{"compound": "ZnSe", "space_group": "P63mc", "system": "on the lattice of ZnS", "method": "DFT-PBEsol", "compression modulus [GPa]": 123, "lab value": "unstrained ZnSe (F-43m): bulk modulus 62.5 GPa"}
{"compound": "PtPdSi2 (platinum palladium silicide)", "space_group": "Cc, no. 9", "method": "MACE-MPA-0 (machine-learned potential)", "compression modulus [GPa]": 166}
{"compound": "antifluorite Li2O", "method": "PET-OMAD-S+D3(BJ) (machine-learned potential)", "compression modulus [GPa]": 93, "lab value": "bulk modulus 89 GPa (room temperature or extrapolated to static limit)"}
{"compound": "WP (tungsten phosphide)", "space_group": "I41md, no. 109", "method": "PET-OMAD-S (machine-learned potential)", "compression modulus [GPa]": 247}
{"compound": "In3AlO6", "space_group": "R3", "method": "SevenNet-0 (machine-learned potential)", "compression modulus [GPa]": 160}
{"compound": "MnFePt3Ni3", "space_group": "P4mm", "method": "MACE-MPA-0 (machine-learned potential)", "compression modulus [GPa]": 210}
{"compound": "RbSrFe4As4 (rubidium strontium iron arsenide)", "space_group": "C2/m, no. 12", "method": "SevenNet-l3i5 (machine-learned potential)", "compression modulus [GPa]": 61}
{"compound": "Ga3As2Sb", "space_group": "P3m1", "system": "on the lattice of In3As2Sb", "method": "PET-OMAD-S (machine-learned potential)", "compression modulus [GPa]": 19}
{"compound": "ZrCu2Hg", "space_group": "Fm-3m", "method": "DFT-PBE", "compression modulus [GPa]": 123}
{"compound": "Cu2InGaO4", "space_group": "P-3m1", "method": "PBE+U+D3(BJ)", "compression modulus [GPa]": 131}
{"compound": "ordered Sn0.5Ge0.5", "space_group": "P63mc, no. 186", "method": "DFT-PBE", "compression modulus [GPa]": 46}
{"compound": "MnCoP (manganese cobalt phosphide)", "space_group": "P-62m, no. 189", "method": "MACE-MPA-0 (machine-learned potential)", "compression modulus [GPa]": 147}
{"compound": "ordered In0.25Ga0.75Se", "space_group": "P3m1, no. 156", "method": "SevenNet-l3i5+D3(BJ) (machine-learned potential)", "compression modulus [GPa]": 31}
{"compound": "TaMoCo2 intermetallic", "space_group": "Cmmm, no. 65", "method": "PET-OMat-S (machine-learned potential)", "compression modulus [GPa]": 227}
{"compound": "MoZrN2 (molybdenum zirconium nitride)", "space_group": "Pnnm, no. 58", "method": "PET-MAD-S 1.6 (machine-learned potential)", "compression modulus [GPa]": 280}
{"compound": "LuTiSeO6", "space_group": "P312", "method": "MACE-MPA-0 (machine-learned potential)", "compression modulus [GPa]": 142}
{"compound": "HfZr3O8", "space_group": "C222", "method": "PET-OMat-S (machine-learned potential)", "compression modulus [GPa]": 175}
{"compound": "YZr3 intermetallic", "space_group": "Pm-3m, no. 221", "method": "DFT-PBE", "compression modulus [GPa]": 73}
{"compound": "Ti2CaGeO6", "space_group": "Fm-3m, no. 225", "method": "SevenNet-l3i5 (machine-learned potential)", "compression modulus [GPa]": 191}
{"compound": "Ag3CuCo2Sn2 intermetallic", "space_group": "P-4m2, no. 115", "method": "PET-OMat-S (machine-learned potential)", "compression modulus [GPa]": 100}
{"compound": "rock-salt ScN", "space_group": "Fm-3m, no. 225", "method": "DFT-PBE", "compression modulus [GPa]": 200, "lab value": "bulk modulus 221 GPa (powder, synchrotron XRD in a diamond anvil cell to 53.9 GPa)"}
{"compound": "Hf2SiC", "space_group": "P4/mmm, no. 123", "method": "DFT-r2SCAN", "compression modulus [GPa]": 161}
{"compound": "TiCuAl2 intermetallic", "space_group": "P4/mmm, no. 123", "method": "MACE-MPA-0 (machine-learned potential)", "compression modulus [GPa]": 127}
{"compound": "rock-salt NaBr", "method": "DFT-PBEsol", "compression modulus [GPa]": 22, "lab value": "bulk modulus 19.9 GPa (NaCl structure, 298 K, adiabatic)"}